DFT results

PBEsol run on tetragonal Ca1 Co2 P2 in I4/mmm finished: cell length a = 3.796 angstrom, c-axis lattice parameter = 9.424 angstrom, volumetric mass density = 5.378 g/cm^3, mean NN distance = 2.358 angstrom, minimum atomic pair distance r_min = 2.210 angstrom [experiment: a = 3.858, c = 9.593 Å]
r2SCAN run on HfGeO4 in P21212 finished: cell length a = 4.613 angstrom, cell length b = 5.017 angstrom, c-axis lattice parameter = 5.516 angstrom
r2SCAN run on trigonal Cr1 N6 W5 in P3m1 finished: cell length a = 2.937 angstrom, c-axis lattice parameter = 18.50 angstrom
r2SCAN+D3(BJ) run on hexagonal In2 S1 Se1 in P6₃mc, tin atom occupying an indium lattice site (SnIn) (site 1 of 4), 1 in every 24 substituted finished: cell length a = 3.957 angstrom, c-axis lattice parameter = 33.21 angstrom, average nearest-neighbor distance at the 4-coordinate dopant site = 2.773 angstrom, volume change per atom = 0.561 %
r2SCAN run on InTe-II, lead atom occupying an indium lattice site (PbIn), 1 in every 16 substituted finished: cell length a = 6.250 angstrom, average nearest-neighbor distance at the 6-coordinate dopant site = 3.183 angstrom, volume change per atom = 1.064 %
r2SCAN run on tetragonal Ge3 Ir4 Mg1 Sr2 in P-4m2, zinc atom occupying a magnesium lattice site (ZnMg), 1 in every 4 substituted finished: cell length a = 4.238 angstrom, c-axis lattice parameter = 10.51 angstrom, average nearest-neighbor distance at the 4-coordinate dopant site = 2.511 angstrom, volume change per atom = -0.415 %
rVV10 run on PuNTe in P4/nmm, Sb substituting for Te, 12.5% Sb finished: cell length a = 3.990 angstrom, c-axis lattice parameter = 7.710 angstrom, average nearest-neighbor distance at the 18-coordinate dopant site = 3.655 angstrom, volume change per atom = 0.171 %
PBEsol run on orthorhombic Al5 Cu1 Ni6 in Immm, iron atom occupying a nickel lattice site (FeNi) (next to 6 Al, 2 Cu and 6 Ni), 8.33% Fe doping finished: cell length a = 3.996 angstrom, cell length b = 5.778 angstrom, c-axis lattice parameter = 12.00 angstrom, average nearest-neighbor distance at the 14-coordinate dopant site = 2.626 angstrom, volume change per atom = -0.068 %
r2SCAN+D3(BJ) run on Sb4Se3 in R-3m finished: cell length a = 4.116 angstrom, c-axis lattice parameter = 40.46 angstrom
HSE06 run on TlAlI4 in P21/c, Se substituting for I (site 1 of 4), 1 in 16 finished: cell length a = 8.063 angstrom, cell length b = 8.512 angstrom, c-axis lattice parameter = 16.70 angstrom, avg. dopant–NN distance = 2.367 angstrom, volume change per atom = 1.393 %
r2SCAN run on monoclinic As3 Ga5 In2 P4 in Cm, tin atom occupying a gallium lattice site (SnGa) (site 2 of 5), 1 in every 10 substituted finished: cell length a = 17.56 angstrom, cell length b = 4.085 angstrom, c-axis lattice parameter = 9.825 angstrom, average nearest-neighbor distance at the 4-coordinate dopant site = 2.599 angstrom, volume change per atom = 2.682 %
r2SCAN run on orthorhombic Ir1 O4 Ru1 in Cmmm, nitrogen atom occupying an oxygen lattice site (NO) (next to 2 Ir and 1 Ru), 1 in every 16 substituted finished: cell length a = 6.345 angstrom, cell length b = 6.344 angstrom, c-axis lattice parameter = 3.134 angstrom, average nearest-neighbor distance at the 3-coordinate dopant site = 1.909 angstrom, volume change per atom = 0.111 %
PBEsol run on Nb1 Pd2 Pt4, film, in (110) orientation,, approximately 11 Å thick, indexed in the unit cell of the ordered structure finished: cell length a = 4.802 angstrom, cell length b = 6.222 angstrom, mean NN distance = 2.660 angstrom, distance between the outermost atomic planes = 9.783 angstrom
r2SCAN run on monoclinic Na2 Ni1 O4 Pb1 in P2/m, fluorine atom occupying an oxygen lattice site (FO) (next to 3 Na, 2 Ni and 1 Pb), 12.5% F doping finished: cell length a = 5.500 angstrom, cell length b = 3.291 angstrom, c-axis lattice parameter = 5.731 angstrom, average nearest-neighbor distance at the 6-coordinate dopant site = 2.375 angstrom, volume change per atom = 3.638 %
PBEsol run on triclinic Pb6 S1 Te5 in P1 finished: cell length a = 8.988 angstrom, cell length b = 8.978 angstrom, c-axis lattice parameter = 11.88 angstrom
r2SCAN run on orthorhombic Cr13 Mo3 in Amm2 finished: cell length a = 5.807 angstrom, cell length b = 8.193 angstrom, c-axis lattice parameter = 8.219 angstrom
r2SCAN run on orthorhombic Mg2 O4 Pd1 in Imma, lithium atom occupying a magnesium lattice site (LiMg) (6-fold site), 1 in every 16 substituted finished: cell length a = 5.881 angstrom, cell length b = 6.050 angstrom, c-axis lattice parameter = 8.543 angstrom, average nearest-neighbor distance at the 6-coordinate dopant site = 2.086 angstrom, volume change per atom = -0.386 %
r2SCAN run on rhombohedral Mo2 Ta1 W2 in R-3m, vanadium atom occupying a tungsten lattice site, 1 in every 14 substituted finished: cell length a = 4.503 angstrom, c-axis lattice parameter = 13.73 angstrom, average nearest-neighbor distance at the 8-coordinate dopant site = 2.732 angstrom, volume change per atom = -0.451 %
r2SCAN run on cubic Rh1 V15 in Pm-3m finished: cell length a = 5.957 angstrom
r2SCAN run on SrY3Co in R-3m, Ni substituting for Co, 1 in 7 finished: cell length a = 7.657 angstrom, c-axis lattice parameter = 9.364 angstrom, average nearest-neighbor distance at the 6-coordinate dopant site = 2.751 angstrom, volume change per atom = 0.411 %
r2SCAN run on monoclinic Ca6 Pd5 in C2/m finished: cell length a = 8.595 angstrom, cell length b = 14.88 angstrom, c-axis lattice parameter = 4.953 angstrom
r2SCAN run on hexagonal In1 Pd1 Pt1 Y1 in P6₃mc finished: cell length a = 4.561 angstrom, c-axis lattice parameter = 8.961 angstrom
r2SCAN+rVV10 run on monoclinic Ge1 Sb4 Sn1 Te8 in Pm finished: cell length a = 7.419 angstrom, cell length b = 4.287 angstrom, c-axis lattice parameter = 14.30 angstrom
r2SCAN run on trigonal Hf3 N8 Ti1 Zr4 in P3m1 finished: cell length a = 3.142 angstrom, c-axis lattice parameter = 21.69 angstrom